Calculated properties

PET-OMAD-S+D3(BJ) (machine-learned potential) run on chalcopyrite copper gallium diselenide, +3% equibiaxial strain in (001) finished: min. optical phonon freq. at Γ (imag. as negative) = 54.06 cm^-1
PBEsol run on C1 Ni8 O1 (#123), +2% [001] uniaxial strain finished: average strain perpendicular to the loading direction = -0.489 %
PBEsol run on Pt1 S2 Se2 Sn1, two-dimensional structure finished: ΔHf = -0.41 eV per atom
PBE run on Fe1 Ge1 Sn1 (#46), nonmagnetic calculation finished: volume = 16.4 Å³/atom
LDA run on In1 S2 Se2 Ta1 (#6) finished: volume = 22.4 Å³/atom
PET-MAD-S 1.6 (machine-learned potential) run on thenardite (sodium sulfate), +2% [100] uniaxial strain finished: volume = 12.5 Å³/atom [measured: unstrained Na2SO4 (Fddd): volume 12.67 Å³/atom (diffraction)]
optB88-vdW run on N3 Ti2 Zr1 (#71), -3% [010] uniaxial strain finished: volume = 10.4 Å³/atom
PBE run on ordered Sc0.5In0.5N (#123) finished: computed lowest direct band-gap energy E_dir = 0.743 eV
SevenNet-l3i5 (machine-learned potential) run on Co7 Ru1 (#38) finished: G_Hill = 73.60 GPa, Young's modulus E in the Hill approximation = 187.2 GPa
PBEsol run on Co1 O6 Sr2 V1 (#123), under 16 GPa pressure finished: (V − V0)/V0 = -7.418 %
PBE+D3(BJ) run on S1 Se1 Sn1 (#164) finished: computed E_gap = 0.73 eV [measured: S1 Se1 Sn1 (alloy, P-3m1): band gap 1.59 eV (nanostructure, diffuse reflectance)]
optB86b-vdW run on ordered Sn0.5Ge0.5Se (#166), +3.6% [11-20] uniaxial strain finished: volume = 25.1 Å³/atom
PBEsol run on V4Ag5 (I4/mmm), on the lattice of V4Zn5 finished: D(E) averaged from about 0.2 eV below to about 0.2 eV above EF = 0.725 states/eV per atom
GFN1-xTB (tight binding) run on InGa3N3Sb (P3m1), +1% biaxial strain in the (0001) plane finished: strain energy per atom = 2.050 meV atom⁻¹, average in-plane stress (tensile positive) = 1.988 GPa
PBE run on ordered W0.5Mo0.5S2, two-dimensional structure, biaxially strained in plane by +1% finished: ionisation energy = 5.75 eV
PBE run on Mg2MoN2F (P-6m2) finished: volume = 11.6 Å³/atom
r2SCAN run on Mg1 O6 Sb2 V1 (#146) finished: net spin moment = 0.10 μB per atom
PBE run on Bi2 Na2 S3 Te1 (#8), +1.6% [100] uniaxial strain finished: effective mass of electrons = 0.22 m_0
PBE+D3 run on B1 Cu2 K1 N2 (#139) finished: computed E_gap = 0.16 eV
MACE-MPA-0 (machine-learned potential) run on Co2 Gd1 Si2 (#139), +1.2% [001] uniaxial strain finished: strain energy per atom = 0.884 meV atom⁻¹, uniaxial stress (tension positive) = 1.589 GPa
r2SCAN+rVV10 run on S1 Se1 Sn2 Te2 (#8) (remark: doubtful: it includes the strain energy of another functional's geometry) finished: ΔHf = -0.12 eV per atom
r2SCAN run on germanium carbide (#156), -4.5% equibiaxial strain in (0001) finished: effective mass of electrons = 0.65 m_0
PBEsol run on silver niobate (#161) finished: direction-averaged optical dielectric constant = 7.254, directionally averaged long-wavelength refractive index = 2.693
RPBE run on Cl1 Li1 O6 Pt1 (#149) finished: ΔHf = -0.04 eV per atom